formula; symmetry; theory; remark; calculated energy gap [eV]; measured
Ag3AsSe3; R3c; hybrid DFT (HSE06); -; 1.46; -
MgNiSi2O6; C2/c; hybrid DFT (HSE06); -; 5.78; -
BiSb3Te6; R-3m; hybrid DFT (HSE06); -; 0.52; BiSb3Te6 (alloy, R-3m): band gap 0.17 eV (FTIR absorption edge)
sulvanite Cu3NbS4; -; r2SCANh; -; 2.50; -
Ag2CdSiTe2Se2; C2; hybrid DFT (HSE06); -; 1.27; -
Cu2BeSiTe4; I-4; hybrid DFT (HSE06); -; 1.46; -
Hg2As3Br; C2/c; hybrid DFT (HSE06); -; 1.50; -
Sr16Y8Ta7SbO48; I4/m; DFT (r2SCAN); -; 4.46; -
Sn2WO5; P2_1/c; hybrid DFT (HSE06); -; 2.97; -
NbIBr3; Immm; r2SCAN+rVV10; -; 1.05; -
Bi4As2Te3; P-3m1; HSE06+D3; -; 0.20; -
ZrMoO4; P2/c; DFT (r2SCAN); -; 0.21; -
SiTeS; P21/c; an optimally tuned hybrid with spin-orbit coupling; -; 3.21; -
BaWTeO5F2; P2_1/c; hybrid DFT (HSE06); -; 4.55; -
ScInS3; P2_1/m; hybrid DFT (HSE06); -; 2.04; -
Rb24BaCd7I40; I-4m2; HSEsol; -; 3.51; -
NaBC; P63/mmc; hybrid DFT (HSE06); -; 1.81; -
CuCd2InSe4; I-42m; r2SCAN+rVV10; -; 0.29; CuCd2InSe4 (alloy, F-43m): band gap 1.05 eV
TmNi4As2; P4_2/mnm; DFT (r2SCAN); 4f levels left out; 0.00; -
trirutile MgTa2O6; -; DD-RSH-CAM with spin-orbit coupling; -; 5.55; optical gap 4.28 eV (at an unstated temperature, from the absorption edge in transmission, on a single crystal)
Li2Te2O5; P21/c; r2SCAN+D4; -; 3.68; -
Al72O71N24S; Cm; an optimally tuned hybrid; -; 6.19; -
AgHgBr3; C2/m; hybrid DFT (HSE06); -; 2.68; -
BaAs3; C2/m; hybrid DFT (HSE06); -; 0.82; -